Computed values

r2SCAN run on Y₃CoNi₂Al₃ (P6̄2m) finished: weight gain in the first step of magnesium uptake = 2.1 %
r2SCAN+rVV10 run on P4/mmm TiAl(110) with a Pmmn CuTe(001) overlayer finished: work of separation W_sep = 1.49 J m-2, shortest nearest-neighbor distance across the interface = 2.72 Å, junction contact potential = 0.551 eV
r2SCAN+rVV10 with HSE06 band edges run on F4̄3m CdTe(110)/C2/c SrAl₄O₇(001) stack finished: valence band offset ΔE_v (positive if lower in the substrate) = 2.31 eV, conduction band offset ΔE_c (positive if lower in the substrate) = -1.99 eV
r2SCAN+rVV10 with HSE06 band edges run on Fm3̄m VN(100) on top of Pca2₁ CoAsS(010) (remark: this method failed a lab check: a barrier's change between two metals on one substrate) finished: Schottky barrier Φ_n = 0.814 eV, Schottky barrier Φ_p = 0.971 eV
r2SCAN+rVV10 run on Fm3̄m LaP(100) with a Fm3̄m SrSe(100) overlayer finished: work of separation W_sep = 1.22 J m-2, shortest nearest-neighbor distance across the interface = 3.10 Å, interfacial dipole energy = -0.457 eV
r2SCAN+rVV10 with HSE06 band edges run on P6₃/mmc C(0001) on top of P4₂/mnm GeO₂(100) (remark: this method failed a lab check: a barrier's change between two metals on one substrate) finished: Schottky barrier Φ_n = -0.00130 eV, Schottky barrier Φ_p = 3.75 eV
HSE06 with spin–orbit coupling run on ZnₓCd₁₋ₓSe (x = 0.125)/Zn₀.₅Mg₀.₅Se₀.₅Te₀.₅ heterojunction (substrate: Zn₀.₂₅Cd₀.₇₅Se(001)) finished: conduction band offset ΔE_c (positive if lower in the first layer) = 1.13 eV, valence band offset ΔE_v (positive if lower in the second layer) = -0.205 eV, calculated band gap E_g of the first layer = 1.44 eV, calculated band gap E_g of the second layer = 2.36 eV
r2SCAN run on Lu₂Hf₄Ga₃N₃ (Cmcm), (310) surface plane finished: E_surf = 1.6 J m-2
HSE06 with r2SCAN's spin-orbit shift run on 1L-HfSSe/1L-WSTe (remark: unreliable, as it has next to no gap) finished: calculated band gap E_g of the bottom layer = 1.65 eV, calculated band gap E_g of the top layer = 1.41 eV
r2SCAN+rVV10 with HSE06 band edges run on monolayer MoTe2 on HfSiS (remark: this method failed a lab check: a barrier's change between two contacts, against spectra) finished: Schottky barrier Φ_n = 1.00 eV, Schottky barrier Φ_p = 0.375 eV
r2SCAN run on GeSi7N16 (R-3) finished: total magnetic moment per atom = 0.0 Bohr magnetons per atom
r2SCAN+rVV10 with HSE06 band edges run on R3̄m HgIn(112̄0) on top of F4̄3m BAs(110) (remark: this method failed a lab check: a barrier's change between two metals on one substrate) finished: Schottky barrier Φ_n = 1.56 eV, Schottky barrier Φ_p = 0.193 eV
HSE06 with spin–orbit coupling run on In0.125Ga0.875As0.625Sb0.375/In0.25Al0.5625Ga0.1875As0.375Sb0.625 on InP(001) finished: conduction band offset ΔE_c (positive if lower in the first layer) = 0.662 eV, valence band offset ΔE_v (positive if lower in the second layer) = -0.0102 eV, calculated band gap E_g of the first layer = 0.596 eV, calculated band gap E_g of the second layer = 1.25 eV
r2SCAN+rVV10 with HSE06 band edges run on Pm3̄m SrTiO₃(100)/P4mm BaTiO₃(100) stack finished: valence band offset ΔE_v (positive if lower in the substrate) = -0.000972 eV, conduction band offset ΔE_c (positive if lower in the substrate) = 0.0502 eV [expt.: the interface of SrTiO3 with BaTiO3: valence band offset = 0 eV (in size)]
r2SCAN+rVV10 run on Ti(112̄0)/ML arsenene junction (remark: the sheet didn't stay whole) finished: unrelaxed work of separation W_sep = 5.85 J m-2, interface distance d = 1.25 Å, work function Φ of the contact = 3.28 eV, vacuum level (VL) shift due to the added sheet = 1.35 eV
r2SCAN+rVV10 run on Fd-3m NdMg2(100) on P63mc AlN(10-10), fit 3 (remark: this method failed a lab check: work of separation) finished: work of separation W_sep = 2.03 J m-2
r2SCAN+rVV10 with HSE06 band edges run on P6₃mc CdS(101̄0)/P4/nmm LaOBr(001) stack finished: valence band offset ΔE_v (positive if lower in the substrate) = 0.968 eV, conduction band offset ΔE_c (positive if lower in the substrate) = -1.87 eV
r2SCAN+rVV10 run on P4₂/mnm ZnSb₂O₆(100) with a Fm3̄m Cu(100) overlayer, coincidence cell 2 finished: shortest nearest-neighbor distance across the interface = 1.85 Å, interfacial dipole energy = -1.81 eV
r2SCAN+rVV10 with HSE06 band edges run on Ti(0001)/ML GaTe junction (remark: this method failed a lab check: a barrier's change between two contacts, against spectra) finished: Schottky barrier Φ_n = 0.669 eV, Schottky barrier Φ_p = 1.45 eV
r2SCAN run on C16 Zr₂Ni finished: cell volume per atom = 18 Å³ per atom [expt.: volume = 18.32 Å³/atom (diffraction)]
r2SCAN+rVV10 with HSE06 band edges run on I4̄ InPS₄(100)/Pn3̄m SiC₂N₄(111) stack finished: valence band offset ΔE_v (positive if lower in the substrate) = 0.427 eV, conduction band offset ΔE_c (positive if lower in the substrate) = -1.67 eV
r2SCAN+rVV10 run on R3c LiNbO₃(112̄0) with a Fm3̄m NaH(100) overlayer finished: shortest nearest-neighbor distance across the interface = 1.89 Å
r2SCAN+rVV10 run on Fm3̄m TbN(100) with a Pm3̄m SrTiO₃(100) overlayer finished: work of separation W_sep = 1.39 J m-2, shortest nearest-neighbor distance across the interface = 1.99 Å, interfacial dipole energy = 1.47 eV
r2SCAN run on V₃WB₂ (Amm2) finished: elastic shear modulus = 149 GPa, elastic modulus (E) = 378 GPa